Computed values

When Tl3ErTeO6 (space group R-3c, #167) is calculated with DFT-r2SCAN, the mean atomic volume is 17.9 Å3/atom. We ran DFT-r2SCAN on RbNaMg2H6 (space group P4/mmm, #123) and found that its mean atomic volume is 12.5 Å3/atom. Experimentally, ThCu2P2 (P-3m1) has a volume of 18.18 Å³/atom (diffraction). When ThCu2P2 (space group P-3m1, #164) is calculated with DFT (LDA), the mean atomic volume is 17.1 Å3/atom. When Pd2In2O7 (space group Fd-3m, #227) is calculated with r2SCAN+rVV10, the mean atomic volume is 11.1 Å3/atom.